Compound, Space group, Case, Theory, Calculated electronic band gap [eV], measured
AlTaO4 (aluminum tantalate), I41md, -, HSE06@PBE, 4.62, -
novgorodovaite (CaCH2O3Cl), -, (001)-plane biaxial strain: -1.5%, HSE06@PBE, 5.18, -
InTaO4, Cmmm, +1% biaxial strain in the (100) plane, PBE0@PBE, 5.00, -
AuBiO2, P4mm, -, DFT (PBEsol), 0.00, -
MgCuO2, R-3m, -, DFT-LDA, 0.00, -
TiSiO4 (titanium orthosilicate), P2, -, DFT (PBEsol), 4.03, -
Sr2TiFeO6, P4/mmm, -, HSEsol, 0.00, -
KNaFeF4, I4mm, -, vdW-DF2, 0.65, -
cubic perovskite potassium niobate, -, "biaxially strained by +2% in the (001) plane, cell otherwise fixed", HSE06@PBE, 3.30, -
As2BaPd2, C2/m, at the lattice parameters of BaNi2As2, RPBE, 0.00, "unstrained As2BaPd2 (P4/mmm): band gap 0 eV (a metal, no gap)"
AlAs2Ga2N, P3m1, (0001)-plane biaxial strain: -0.75%, DFT (PBE), 0.00, -
2H-tungsten diselenide, -, (0001)-plane biaxial strain: +1.5%, DFT-LDA, 0.80, "unstrained WSe2 (P63/mmc): band gap 1.16 eV (single crystal, indirect, photocurrent spectroscopy)"
CdI2-type palladium ditelluride, -, 1.5 GPa, PBEsol+SOC, 0.00, "PdTe2 (C6, P-3m1) at ambient pressure: band gap 0 eV (a metal, no gap)"
tetragonal perovskite SRO, I4/mcm, -, DFT-LDA, 0.00, "SrRuO3 (phase not stated): band gap 0 eV (metallic, no gap)"
Bi2Te2Se, R-3m, "-4.5% biaxial strain in the (0001) plane, other dimensions held", r2SCAN+rVV10, 0.15, Bi2Te2Se (R-3m): band gap 0.3 eV (n-type)
AlGaN2, P4/mmm, at the lattice parameters of ScGaN2, r2SCAN meta-GGA, 0.57, -